hcp Ar (P63/mmc), at p = 4 GPa
functional: r²SCAN+D3(BJ)
hole effective mass (harmonic mean over directions): 1.751 mₑ

ZrNiGe (P4/nmm)
functional: PBEsol
spectral reflectance at 589 nm: 48.10 %
refractive index n (λ = 589 nm): 2.899
k at 589 nm: 2.672
refractive index n (λ = 193 nm): 1.713
k at 193 nm: 2.194

HfTiSn2S8 (P3m1)
functional: rev-vdW-DF2
theoretical energy band gap: 0.46 eV

MnGe4S5 (I4)
functional: PBEsol
remark: not the ground state
formation enthalpy: -0.31 eV atom⁻¹

Ba2I3Br (P-3m1)
functional: SCAN0
theoretical lowest direct bandgap: 4.660 eV

NaBa2O6I (Fm-3m)
functional: PBEsol
a: 8.306 Å
theoretical density: 6.033 g cm⁻³
average nearest-neighbour interatomic distance: 2.137 Å
experiment: a = 8.338 Å (293 K, powder X-ray diffraction)

Al3Cu4 (I4/mmm), -0.5% uniaxial strain along [001]
functional: PBEsol
average volume per atom: 12.7 Å³/atom

Ag2Al (Immm)
functional: RPA@r²SCAN
formation enthalpy: -0.05 eV atom⁻¹

LuScO3 (R3m)
functional: LAK
electron band mass: 0.91 mₑ

C (C2/m), +1% [100] uniaxial strain, lateral dimensions fixed
functional: MACE-MPA-0 (machine-learned potential)
strain-induced change in total energy: 2.228 meV/atom
axial stress under uniaxial loading (tensile positive): 11.54 GPa

SrLi2Cu (Cmcm)
functional: PBEsol
minimum optical phonon frequency ω_min at the Γ point (imaginary modes negative): 53.26 cm⁻¹

Na3Mn2BiO6 (C2), biaxially strained by +2.25% in the (001) plane
functional: r2SCAN
maximum spin magnetic moment on a single atom: 3.683 Bohr magnetons
average in-plane stress (tensile positive): 5.301 GPa

LiTaTe2 (P63/mmc)
functional: PET-MAD-S 1.6 (machine-learned potential)
C44: 32.93 GPa
Poisson's ratio (Hill): 0.227
longitudinal sound velocity vl (polycrystalline): 3.511 km s⁻¹
aggregate shear-wave velocity VS: 2.086 km s⁻¹
ΘD (elastic): 242.7 K

C14H16Cu2N8S4 (P-1), at p = 0.5 GPa
functional: r²SCAN+D3(BJ)
remark: without LO-TO splitting
highest Γ-point phonon frequency: 3614 cm⁻¹

ZrTiPd2Cu2Al2 (P-4m2)
functional: HSE12s
theoretical energy band gap: 0.00 eV

NaLiZnTe2 (P3m1), biaxially strained by -1.5% in the (0001) plane
functional: mTASK
electron band mass: 0.20 mₑ

MoS3 (Pnma), biaxially strained by -1.2% in the (001) plane
functional: non-SCC DFTB+LJ (tight binding)
theoretical lowest direct bandgap: 3.920 eV

C14H10N4O4 (P-1), uniaxial [100] strain of -2.4%
functional: HSE06+D3(BJ)
theoretical lowest direct bandgap: 4.199 eV

Pb7SnS6Se2 (C2/m)
functional: HSE06
average volume per atom: 27.0 Å³/atom

VPt3Zn2 (P4/mmm)
functional: r2SCAN
average volume per atom: 14.2 Å³/atom

ordered RbTe0.75Se0.25 (Pm)
functional: Hartree-Fock
median energy of optical excitations: 12.01 eV

Ta4Mo3 (I4/mmm), uniaxial [100] strain of +2%
functional: r2SCAN
theoretical energy band gap: 0.00 eV

ZrTaTi2V2Ru2 (P-4m2)
functional: MS-PBEl
remark: doubtful: it includes the strain energy of another functional's geometry
formation enthalpy: -0.34 eV atom⁻¹

RhPt3 (Pm-3m), (001)-plane biaxial strain: +2.4%, cell clamped out of plane
functional: HISS
theoretical energy band gap: 0.00 eV

MgCuP (P4/nmm)
functional: LDA
average volume per atom: 14.3 Å³/atom

CdI3 (C2)
functional: LDA
remark: doubtful: it relaxed to a cell whose proportions differ from the given one's by over 8%
formation enthalpy: -0.86 eV atom⁻¹

La2ScAlO6 (R-3)
functional: HSE12s
theoretical energy band gap: 6.37 eV

CoFe (Pmma)
functional: PBEsol+DMFT
remark: not the ground state
largest local d moment surviving at long times in the paramagnet: 0.819 Bohr magnetons
instantaneous d-shell moment (maximum over sites): 1.987 Bohr magnetons
mass enhancement m*/m: 1.868

Cs2TaBr6 (Fm-3m)
functional: PET-MAD-S 1.6 (machine-learned potential)
bulk elastic modulus: 12 GPa

Na2CaGe (Fm-3m)
functional: r2SCAN
hole effective mass (harmonic mean over directions): 0.093 mₑ
C11: 28.24 GPa
C12: 28.38 GPa
C44: 35.38 GPa

TiMo2AlC2 MAX phase
functional: MACE-MPA-0 (machine-learned potential)
formation enthalpy: -0.48 eV atom⁻¹

MgMnCl6 (P312)
functional: PBEsol
average volume per atom: 20.5 Å³/atom